DFT results

Crystal  Space group  Method  Remark  Result  measured
monoclinic Cl3O7Pr3Si2  P21, monoclinic  HSE06 hybrid DFT  4f levels left out  calculated least direct gap 6.41 eV  -
orthorhombic AsCaLi  Pnma, orthorhombic  HSE06 hybrid DFT  -  calculated least direct gap 1.84 eV; calculated band gap with spin-orbit coupling 1.78 eV  -
CuMoO4  Cmcm  HSE06 hybrid DFT  -  calculated least direct gap 3.71 eV  -
monoclinic F6FeGaIn  C2, monoclinic  GW (G0W0@r²SCAN)  -  calculated least direct gap 4.74 eV; calculated band gap with spin-orbit coupling 4.36 eV; distance between the two spins' valence tops 1.87 eV; distance between the two spins' conduction bottoms 0.31 eV; quasiparticle weight at valence top 0.72; quasiparticle weight at conduction bottom 0.84  -
cubic Li3S4Ta  P-43m, cubic  r²SCAN+rVV10  -  calculated least direct gap 3.79 eV; calculated band gap with spin-orbit coupling 3.49 eV  -
monoclinic Br7KSr3  C2/m, monoclinic  HSE06 hybrid DFT  -  calculated least direct gap 5.06 eV; calculated band gap with spin-orbit coupling 5.02 eV  -
trigonal BaIInO6  P312, trigonal  r2SCAN meta-GGA  -  calculated least direct gap 3.04 eV; calculated band gap with spin-orbit coupling 2.99 eV  -
monoclinic Ga2SeTe2  Cc, monoclinic  HSE06 hybrid DFT  -  calculated least direct gap 1.94 eV; calculated band gap with spin-orbit coupling 1.70 eV; calculated least direct gap with spin-orbit coupling 1.70 eV  Ga2SeTe2 (defect zincblende, vacancies without long-range order, F-43m): band gap = 1.27 eV (optical transmission and reflectance)
Li2CaPbCl6  R3  HSE06 hybrid DFT  -  calculated least direct gap 5.15 eV; calculated band gap with spin-orbit coupling 4.53 eV; calculated least direct gap with spin-orbit coupling 4.53 eV  -
monoclinic O4PtSn  P2/m, monoclinic  HSE06 hybrid DFT  -  calculated least direct gap 1.54 eV; calculated band gap with spin-orbit coupling 1.71 eV; calculated least direct gap with spin-orbit coupling 1.71 eV  -
Na3Tb2TmS6  C2/m  r2SCAN meta-GGA  4f levels left out  calculated least direct gap 3.03 eV  -
orthorhombic H3K2Rb  Immm, orthorhombic  HSE06 hybrid DFT  -  calculated least direct gap 4.23 eV; calculated band gap with spin-orbit coupling 4.23 eV  -
C14H14O4  P-1  HSE06 hybrid DFT  -  calculated least direct gap 3.56 eV; calculated band gap with spin-orbit coupling 3.48 eV  -
rhombohedral CdCl6MnNa2  R3, rhombohedral  HSE06 hybrid DFT  -  calculated least direct gap 4.23 eV  -
monoclinic C9H14O5  P21, monoclinic  HSE06 hybrid DFT  -  calculated least direct gap 5.89 eV; calculated band gap with spin-orbit coupling 5.86 eV  -
trigonal CsH8K3Zn2  P-3m1, trigonal  r2SCAN meta-GGA  -  calculated least direct gap 3.16 eV  -
trigonal Al2Cl8GaTl  P-3m1, trigonal  HSE06 hybrid DFT  -  calculated least direct gap 5.39 eV; calculated band gap with spin-orbit coupling 5.14 eV; calculated least direct gap with spin-orbit coupling 5.26 eV  -
monoclinic Pa2Se6Zr  C2/m, monoclinic  HSE06 hybrid DFT  -  calculated least direct gap 1.32 eV  -
triclinic As6Fe7O24  P-1, triclinic  HSE06 hybrid DFT  -  calculated least direct gap 1.58 eV  -
LiCa2ScTe4  P2/m  HSE06 hybrid DFT  -  calculated least direct gap 1.17 eV; calculated band gap with spin-orbit coupling 0.87 eV; calculated least direct gap with spin-orbit coupling 0.87 eV  -
triclinic Mo4Na6O18U  P-1, triclinic  r2SCAN meta-GGA  -  calculated least direct gap 2.67 eV; calculated band gap with spin-orbit coupling 2.46 eV  -
orthorhombic CeMoO8Zr2  Cmmm, orthorhombic  HSE06 hybrid DFT  -  calculated least direct gap 1.69 eV  -
trigonal MoTe6W2  P3m1, trigonal  HSE06 hybrid DFT  -  calculated least direct gap 1.26 eV; calculated band gap with spin-orbit coupling 0.92 eV; calculated least direct gap with spin-orbit coupling 0.92 eV  -
Rb2MgTiS4  I-4  HSE06 hybrid DFT  -  calculated least direct gap 3.47 eV; calculated band gap with spin-orbit coupling 3.45 eV  -